Simulation summary

When V3Co3SnGeSi2 (Pm, #6) is calculated with PBEsol, the volume is 13.8 Å³ per atom.

We ran PBEsol on CaCO3 (Pnma) (-1.6% biaxial strain in the (001) plane) and found that its volume is 12.2 Å³ per atom. As measured, unstrained CaCO3 (Pnma) has a volume of 11.36 Å³/atom (diffraction).

We ran PBEsol on HfTiN2 (P4/mmm) (at 2 GPa) and found that its volume is 10.4 Å³ per atom.

We ran PBEsol on SiC (P3m1) and found that its volume is 10.3 Å³ per atom. Measurements on SiC (24-layer polytype, R3m) find a volume of 10.37 Å³/atom (diffraction).